BeCo23O24 (P1) / r²SCAN+U / B0 146 GPa
AlCrO3(01-12) slab (R-3), slab: large / the study of adsorption in HSE06+D4 (starting from r²SCAN's structures) / E_ads of OH (HSE06+D4) 1.07 eV
ScAlO3 (R3c) / HSEsol / total magnetic moment per atom 0.00 Bohr magnetons per atom
SiTe (Cmc21) / vdW-DF-cx / mean atomic volume 27.3 Å³/atom
Pb2Ni2O7 (Fd-3m) / r2SCAN / B0 189 GPa
Mg3Ni3Al2 (R-3m) / r2SCAN / E_form -0.30 eV per atom
BaCuGa (P63/mmc), (11-24) surface / r2SCAN / vacuum work function 2.68 eV
HoNiGe3 (Cmmm), (100) surface, no spin / r2SCAN / vacuum work function 4.29 eV
TlCuThSeS2 (Cmcm) / HSE06 / calculated bandgap energy 2.73 eV
Mo3Se4 (R-3), (21-31) surface / r2SCAN / γ_surf 0.40 J m⁻²
GdAlO3 perovskite (Pnma) / r2SCAN / calculated bandgap energy 4.82 eV [lab value: optical gap = 7.08 eV (host exciton energy)]
ZnSiTeO6 (P312) / r2SCAN / mass density 5.71 g/cm³ / energy relative to competing phases 65 meV per atom / cohesive energy per atom 4.61 eV per atom
B3PS3 (C2221) / r2SCAN / mass density 2.84 g/cm³ / energy relative to competing phases 90 meV per atom / cohesive energy per atom 4.81 eV per atom
Li5BiTe (P63/mmc) / r²SCAN+D4 / total magnetic moment per atom 0.00 Bohr magnetons per atom
Na2W2O7 (Cmce) / G0W0 with spin-orbit coupling / calculated bandgap energy 6.19 eV
ZnTiMoO6 (Pbcn) / HSE06 / calculated bandgap energy 3.94 eV
Rb4AsCl3(001) slab (P21) / r²SCAN+rVV10 / γ_surf 0.17 J m⁻²
CaO (P63/mmc) / r2SCAN / energy separation to the next conduction band at the CBM 1.24 eV / minimum splitting between the top two valence bands near the VBM 0.00 eV / hole effective mass in the lightest direction 1.52 m_e / mh* along the heaviest direction 1.58 m_e / magnitude of the exchange splitting of the valence band edge 0.00 eV / energy separation between the highest and second-highest valence bands at the VBM k-point 0.00 eV
RbPt3In5Ga (Pmmn) / r2SCAN / B0 33 GPa
zinc-blende GaN / r2SCAN / B0 197 GPa [lab value: GaN (wurtzite, P63mc): bulk modulus = 195 GPa]
V11S16 (P-1) / r2SCAN / E_form -1.25 eV per atom
Ca2Ag2InV3O12 (Cc) / r2SCAN / mass density 4.52 g/cm³ / energy relative to competing phases 11 meV per atom / cohesive energy per atom 5.39 eV per atom
Ba3GeO5 (P4/mmm) / r2SCAN / total magnetic moment per atom 0.00 Bohr magnetons per atom
GeH2TeO6(10-1) slab (P1) / r²SCAN+D4 (remark: may be polar) / γ_surf 0.88 J m⁻²
Ag7BiC32N24 (Cm) / r²SCAN+D4 / total magnetic moment per atom 0.00 Bohr magnetons per atom
AcPtSn (P-62m) / r2SCAN / E_form -1.08 eV per atom
inverse Heusler Fe2CoGe / r2SCAN / B0 180 GPa
La (P63/mmc) / r²SCAN+rVV10 / mass density 6.14 g/cm³ / cohesive energy per atom 4.25 eV per atom / DOS(EF) 1.03 per eV per atom [lab value: La (hexagonal, P63/mmc): cohesive energy = 4.47 eV per atom; La (phase not stated): density = 6200 kg/m³ (polycrystal, 100 K)]
MnAlO3 (P-1) / r²SCAN+U / total magnetic moment per atom 0.00 Bohr magnetons per atom
Th5AgIn2 (I4/mcm), (001) surface / r2SCAN / γ_surf 1.02 J m⁻²
Li2FeW3O12 (P-1) / r²SCAN+U / B0 99 GPa
AgGaAl2C(0001) slab (R-3m) / r2SCAN / vacuum work function 3.73 eV